First-principles data

| Compound | Symmetry | Case | Theory | Result | expt. |
|---|---|---|---|---|---|
| calcite-type ScBO3 | R-3c | carriers: holes | HSE06 with spin-orbit coupling where it matters, at 300 K | hole density-of-states effective mass (HSE06) 10.51 m_0 | - |
| La2Ru2Si2C | C2/m | - | DFT-PBEsol | volume 18.4 A^3/atom | - |
| SrLaTe2 | R-3m | - | r2SCAN+rVV10 | shear modulus 26 GPa; modulus of elasticity 66 GPa | - |
| LaP7 | P2_1/c | - | DFT-HSE06 | volume 20.3 A^3/atom | - |
| normal spinel MgAl2O4 | - | temperature: 300 | DFT-HSE06 | HSE06 BTE lattice thermal conductivity κL in the best-conducting direction at 300 K 36.05 W m-1 K-1; HSE06-BTE average κ_lat at 300 K with no isotope scattering 36.61 W m-1 K-1; fractional four-phonon scattering rate Γ4/Γ_tot of heat-carrying phonons at 300 K from the HSE06 Boltzmann transport equation (BTE) 2.6 %; HSE06 BTE mean free path Λ50 at 50% thermal conductivity accumulation at 300 K 88.5 nm; lattice thermal conductivity along the a axis at 300 K from the Boltzmann transport equation with HSE06 36.05 W m-1 K-1; κL along b at 300 K (BTE, HSE06) 36.05 W m-1 K-1 | thermal conductivity 15 W/(m K) (ceramic) |
| Zn2TiON2 | Cmc2_1 | - | r2SCAN, from the elastic constants | polycrystalline longitudinal sound velocity 6.76 km s⁻¹; S-wave velocity VS of the polycrystalline aggregate 3.25 km s⁻¹; θD from the elastic constants Cij 476 K | - |
| CsCdP | P63/mmc | - | DFT-HSE06 | formation enthalpy -0.38 eV atom⁻¹ | - |
| Lu3AlO6 | R-3 | temperature: 300, grain: 20 | Boltzmann equation in PET-MAD, on a structure that the potential relaxed and DFT didn't | MLIP-BTE ⟨κ_lat⟩ at 300 K 9.59 W m-1 K-1; lattice contribution to the thermal conductivity at 300 K, maximum over all directions (Boltzmann transport, machine-learnt potential) 9.97 W m-1 K-1; smallest principal value of the MLIP-based BTE lattice thermal conductivity tensor at 300 K 8.85 W m-1 K-1; max/min LTC anisotropy at 300 K (MLIP-BTE) 1.13; Tr(κL)/3 of the isotope-pure crystal at 300 K from the phonon Boltzmann equation with an ML interatomic potential 9.59 W m-1 K-1; mean relative phonon linewidth at 300 K (BTE, machine-learning potential) 1.73 % | - |
| Fe2Zn3 | I4/mmm | - | r2SCAN, from the optical spectrum | free-carrier plasma energy 6.44 eV | - |
| LiBaYTe3 | Cmcm | - | DFT-r2SCAN | bulk modulus B 35 GPa | - |
| AgCuNiSnO4 | P2/m | - | DFT-r2SCAN | volume 12.6 A^3/atom | - |
| FeCo4Al3 | P4/mmm | - | DFT-r2SCAN | volume 11.4 A^3/atom | - |
| Sc2S3 | Immm | - | DFT-r2SCAN | volume 21.6 A^3/atom | - |
| ZnGaPS | R3m | (11-20) surface | DFT-r2SCAN | ionisation energy 5.88 eV | - |
| G-La2Si2O7 | P2_1/c | - | r2SCAN with the gap of HSE06, with independent particles | film k at 193 nm 0.00; film RI at 193 nm 2.04 | - |
| MgFeCr4O8 | F-43m | - | r2SCAN+U, with HSE06's ε∞ | highest optical phonon frequency for q → 0 including the nonanalytic term 726 cm⁻¹ | - |
| Bi2Si3O9 | P6_3/m | - | DFT-HSE06 | formation enthalpy -2.32 eV atom⁻¹ | - |
| MgHg2Se3 | Imm2 | - | DFT-r2SCAN | bulk modulus B 50 GPa | - |
| ordered In0.75Al0.25Bi | P-43m | - | r2SCAN+rVV10, with independent particles | film k at 193 nm 1.92; film RI at 193 nm 0.73 | - |
| baddeleyite-type NbON | P21/c | - | DFT-HSE06 | theoretical Eg (direct) 2.81 eV | NbON (P21/c): optical gap 2.1 eV (at an unstated temperature, on a film) |
| Sc2Mn3Al | C2 | - | DFT-r2SCAN | ρ 4.42 g/cm³; E_compound − E_competing phases 11 meV per atom; cohesion energy 3.82 eV atom⁻¹; total density of states (TDOS) at EF 0.97 per eV per atom | - |
| BeCdGe2P4 | I-4 | - | AMSET without the carriers' screening of phonons (r2SCAN's bands fitted to HSE06's, with spin-orbit coupling) | POP share of the total hole scattering rate at 300 K (pure crystal) 87 %; p-type power factor anisotropy at 300 K (AMSET, best-axis peak over worst-axis value at the same doping) 1.2; maximum p-type power factor along the best axis at 300 K from AMSET 23.3 μW/(cm K²); AMSET electrical conductivity at 300 K for a hole concentration of 10¹⁹ cm⁻³ 227 S/cm; hole mobility at p = 10¹⁹ cm⁻³ and 300 K (AMSET) 142 cm² V⁻¹ s⁻¹ | - |
| Zr3SnO8 | P-43m | - | DD-r2SCANH with spin-orbit coupling | DD-r2SCANH minimum direct gap minus fundamental gap 0.05 eV | - |
| Cu2MgSiTeSe3 | Cm | - | phonons at Γ and the response to a field (r2SCAN) | εs (AMSET input) 9.8; effective polar phonon frequency in energy units 34 meV | - |